Within DFT (PBEsol), HfNbCN in I41md is found to have a lowest optical phonon at the zone centre (negative if imaginary) of 151.3 cm⁻¹.
Within PET-OMat-S (machine-learned potential), β-sodium azide (external pressure of 6 GPa) is found to have a lowest optical phonon at the zone centre (negative if imaginary) of 142.9 cm⁻¹.
Within DFT (PBEsol), ZnCd2Se3 in I-4m2, no. 119 is found to have a lowest optical phonon at the zone centre (negative if imaginary) of 41.37 cm⁻¹, a mean lattice thermal conductivity at 300 K of 5.566 W/(m K), a lattice thermal conductivity across the c axis at 300 K of 6.073 W/(m K) and a mean lattice thermal conductivity at 300 K with a single isotope of each element of 5.686 W/(m K). Experiment gives ZnCd2Se3 (alloy, P63mc) a thermal conductivity of 2.449 W/(m K) (295 K, photopyroelectric diffusivity and effusivity).
Within DFT (PBEsol), Al3ScN4 in P3m1, no. 156 is found to have a lowest optical phonon at the zone centre (negative if imaginary) of 119.6 cm⁻¹, a mean lattice thermal conductivity at 300 K of 91.51 W/(m K), a lattice thermal conductivity across the c axis at 300 K of 115.6 W/(m K), a lattice thermal conductivity along the c axis at 300 K of 43.25 W/(m K) and a mean lattice thermal conductivity at 300 K with a single isotope of each element of 91.58 W/(m K).
Pb2BaAs2 in P-3m1, no. 164 was studied in DFT (PBEsol), where its lowest optical phonon at the zone centre (negative if imaginary) equals 50.32 cm⁻¹.
GaSc2N3 in P-3m1, no. 164 was studied in DFT (PBEsol), where its lowest optical phonon at the zone centre (negative if imaginary) equals 115.7 cm⁻¹, its mean lattice thermal conductivity at 300 K equals 10.61 W/(m K), its lattice thermal conductivity across the c axis at 300 K equals 12.01 W/(m K) and its mean lattice thermal conductivity at 300 K with a single isotope of each element equals 10.66 W/(m K).
ZnCdS2 in P-4m2, no. 115 ((001)-plane biaxial strain: +2.4%, cell clamped out of plane) was studied in PBE+D3(BJ), where its lowest optical phonon at the zone centre (negative if imaginary) equals 69.94 cm⁻¹.
Al2Nb4CN in P-3m1, no. 164 was studied in DFT (PBEsol), where its lowest optical phonon at the zone centre (negative if imaginary) equals 84.21 cm⁻¹.